Simulation summary

Compound; Space group; Case; Method; Remark; Result; experiment
tetragonal Cu8P; I4/mmm; neutral P-on-Cu antisite defect (next to 10 Cu and 2 P), 27-atom cell, P-rich; BEEF-vdW; doubtful: it includes the strain energy of another functional's geometry; E_form 0.53 eV; -
rhombohedral In5N2As2Sb; R3m; (11-20) face, 6.0 Å film; DFT-HSE06; -; computed E_g 0.62 eV; -
monoclinic Ni7Zr2; C2/m; -; DFT-HSE06; doubtful: it includes the strain energy of another functional's geometry; ΔH_f -0.33 eV/atom; formation enthalpy = -365.4 kJ/mol (298 K, direct synthesis calorimetry)
tetragonal AuRhFe2; P4/mmm; Cu-on-Au substitution, 1 in 8; DFT-PBEsol; -; "DOS within ~0.4 eV of E_F 0.837 states/eV per atom; spin polarisation of the electronic states near the Fermi level -29.36 %; total spin magnetic moment of the cell 52.33 μ_B; maximum local spin moment 2.904 μ_B"; -
tetragonal Mn2ErSi2; I4/mmm; Hf-on-Er substitution, 1 in 5; DFT-PBEsol; -; substitution energy -0.07 eV; -
Y2Ni2Sn; Immm; (010) surface, 5.6 Å film; HSE12; -; DOS within ~0.2 eV of E_F 0.311 states/eV per atom; -
Y2SSeH2; P-3m1; (11-20) surface, 3.8 Å film; optB88-vdW; -; ionization energy 5.95 eV; -
rhombohedral NiAgTe2; R-3m; -; OFR2; -; DOS within ~0.4 eV of E_F 0.561 states/eV per atom; -
cubic double perovskite TaHoBa2O6; -; -; DFT-PBEsol; -; mean atomic volume 14.8 Å3/atom; -
CoBaSi2; -; (100) surface slab, about 10 Å thick (on the ordered crystal's own axes); DFT-PBEsol; -; electron work function 3.16 eV; -
La2NiGaSi2; Imm2; (100) surface, 6.2 Å film; MACE-MPA-0 (machine-learned potential); -; surface energy γ 1.16 J/m²; -
tetragonal Pb5SSe3Te; I4mm; -; DFT-r2SCAN; -; computed E_g 0.70 eV; -
CoTe2; C2/m; (110) surface, 10.0 Å film; DFT (LDA); -; electron work function 4.97 eV; -
tetragonal CrCu4Se4; I-42m; In-on-Cr substitution, 1 in 4; DFT-PBEsol; -; substitution energy 0.73 eV; -
TiCu2Ge; P4/mmm; neutral B interstitial, 32-atom cell; HISS; -; DOS within ~0.4 eV of E_F 0.305 states/eV per atom; -
trigonal Mo2Ta2S3Se5; P3m1; neutral Ta-on-Mo antisite defect (site 2 of 2), 36-atom cell, from the pure elements; rVV10; -; E_form -0.32 eV; -
Co7Ga; Fm-3m; neutral Co vacancy (next to 12 Co), 32-atom cell; DFT-PBEsol; doubtful; total spin magnetic moment of the cell 40.51 μ_B; -
rhombohedral Al2GaInP4; R3m; -; r²SCAN+D3(BJ); -; "computed largest E_g near the Fermi energy 1.537 eV; computed E_LUMO − E_HOMO 1.537 eV"; -
trigonal Pt3TiSi6; P3m1; (11-20) face, 3.8 Å film; DFT-PBEsol; doubtful: the average over energy may be far from the value at the Fermi level itself, and can even change the other way; DOS within ~0.2 eV of E_F 0.507 states/eV per atom; -
trigonal Al6P2AsSb3; P3m1; Sn-on-Sb substitution (site 1 of 3), 1 in 12; AM05; doubtful: the moment doesn't fit the electron count, so bands are partly filled on this k-mesh; "total spin magnetic moment of the cell 0.556 μ_B; maximum local spin moment 0.149 μ_B"; -
orthorhombic OsCl4; Cmmm; neutral Cl monovacancy (1-fold site), 30-atom cell, Os-rich; rVV10; -; E_form 1.60 eV; -
orthorhombic AlRu6Nb2Ti3; Pmm2; neutral Al-on-Nb antisite defect (site 2 of 2), 24-atom cell, from the pure elements; DFT-r2SCAN; -; E_form -1.52 eV; -
rhombohedral Al4Cu2Ag; R-3m; (10-11) face, 12.0 Å film; DFT (LDA); doubtful: it includes the strain energy of another functional's geometry; surface energy γ 1.29 J/m²; -
tetragonal RuRb2Cl4Br2; I4/mmm; -; DFT-PBEsol; -; "DOS within ~0.4 eV of E_F 0.447 states/eV per atom; spin polarisation of the electronic states near the Fermi level -85.81 %; shear modulus (VRH average) 6.94 GPa; VRH Young's modulus 17.88 GPa; elastic stiffness coefficient c11 24.80 GPa; elastic stiffness coefficient c12 7.14 GPa"; -
Fr2Na3I5; C2/m; Ag substituting for Na (6-fold site), 1 in 9; DFT-HSE06; -; "computed largest E_g near the Fermi energy 3.767 eV; computed E_LUMO − E_HOMO 3.767 eV"; -
HfWMo2Si8; Cmmm; neutral Mo vacancy, 24-atom cell; DFT-r2SCAN; -; "average outward relaxation of the first-neighbor shell around the defect -0.036 Å; maximum host-atom displacement 0.065 Å"; -
hexagonal Al3CuY3Si2; P-62m; -; DFT-PBEsol; -; ΔH_f -0.69 eV/atom; -
CuIn4MnSe8; R3m; neutral In interstitial, 28-atom cell; DFT (LDA); -; "DOS within ~0.4 eV of E_F 0.234 states/eV per atom; spin polarisation of the electronic states near the Fermi level 12.91 %; total spin magnetic moment of the cell 8.562 μ_B; maximum local spin moment 4.052 μ_B"; -
triclinic NbTa3Hf2C6; P-1; neutral Ta-on-Hf antisite defect, 24-atom cell; r²SCAN+SOC; -; DOS within ~0.4 eV of E_F 0.287 states/eV per atom; -
hexagonal GaTi4C2S; P-6m2; (11-20) face, 4.7 Å film; r²SCAN+D3(BJ)-ATM; -; electron work function 3.80 eV; -
tetragonal Ag4Sc; I4/m; (110) face, 13.8 Å film; HSE03; -; DOS within ~0.2 eV of E_F 0.473 states/eV per atom; -
CoCr2Se4; C2/m; -; DFT-HSE06; -; computed E_g 0.00 eV; -